Simulation summary

HSE06 predicts that the (11-20) surface of SnGe4Si in P3m1 (8.3 Å film, hydrogen-capped) has an ionization energy of 4.92 eV.

PBE predicts that the (11-20) surface of rhombohedral calcium subnitride (Ca2N) in R-3m (d_slab = 7.2 Å) has a mean distance to the nearest neighbour of 2.241 Å, a distance between the film's outermost nuclei of 5.425 Å and a shortest distance between two atoms of 2.193 Å.

revPBE predicts that S(As) in orthorhombic ordered In0.5Al0.5P0.5As0.5 in Pmm2 (S doping level: 12.5%) (remark: doubtful: the moment doesn't fit the electron count, so bands are partly filled on this k-mesh) has a net spin moment of the cell of 0.668 μB and a largest spin moment on one atom of 0.077 μB.

PBE+D3(BJ) predicts that hexagonal tungsten(IV) sulfide (WS2) in P63/mmc has a volume of 17.4 Å³/atom. In experiments on it, the volume is 17.68 Å³/atom (diffraction).

PBE predicts that Al substituting for Ge in W3Ge2Si4 in I4/mmm (10% Al) has a lattice constant a of 3.265 Å, a lattice constant c of 24.07 Å, a mean distance from the doped site to its 10 nearest neighbours of 2.683 Å and a change in volume per atom of -0.079 %.

PBE0@PBE gives the (001) surface of tetragonal magnesium ditantalate (MgTa2O6) in P42/mnm (d_slab = 13.8 Å) a computed smallest direct gap of 5.402 eV. As measured, bulk MgTa2O6 (P42/mnm) has a band gap of 4.28 eV (absorption edge in optical transmission).

PBE gives As(S) (next to 4 Cd and 2 Sn) in orthorhombic SnCd3S4 in Cmmm (As doping level: 25%) (remark: doubtful: the average over energy may be far from the value at the Fermi level itself, and can even change the other way) a density of states within about 0.4 eV of the Fermi level of 0.171 states/eV per atom.

PBE predicts that a neutral O vacancy (3-fold site) in MgV2O6 in C2/m (27-atom cell) (remark: doubtful) has a largest spin moment on one atom of 1.272 μB.

PBE predicts that neutral Va(O) (next to 1 Hf and 2 Sn) in orthorhombic SnHfO4 in Cmmm (24 atoms per supercell, pure elements as reference) has a defect formation energy of 3.86 eV.

PBEsol gives In5P2As3 in R3m an energy of formation of -0.19 eV/atom.

PBEsol gives a (11-20) slab of tantalum(IV) carbide (TaC) (thickness of about 8 Å, with substitution of the outermost Ta by V) a mean distance to the nearest neighbour of 2.078 Å, a height between the outermost atoms of 5.494 Å and a distance from a replaced site to the nearest atom of the rest of the film of 1.922 Å.

PBEsol gives HfTiO4 in Cmmm a volume of 11.3 Å³/atom.

PBE gives the (001) surface of orthorhombic Nb2TaCN2 in Immm (d_slab = 14.0 Å) (remark: doubtful: it includes the strain energy of another functional's geometry) a surface energy of 1.62 J/m2.

r²SCAN gives trigonal WSiGe in P3212 (remark: doubtful: the gap is so narrow that the bands may be crossed or inverted) a computed smallest direct gap of 0.601 eV.

PBE+D3(BJ) gives Si(Ga) (next to 1 Ga and 3 Se) in hexagonal ordered GaSe0.5S0.5 in P-6m2 (site fraction 1/16) a lattice constant a of 3.703 Å, a lattice constant c of 15.53 Å, a mean distance from the doped site to its 4 nearest neighbours of 2.390 Å and a change in volume per atom of -0.297 %.

HSE06@PBE predicts that a nanosheet of monoclinic PtSnS4 in P2/m (2L) has an ionization energy of 6.71 eV.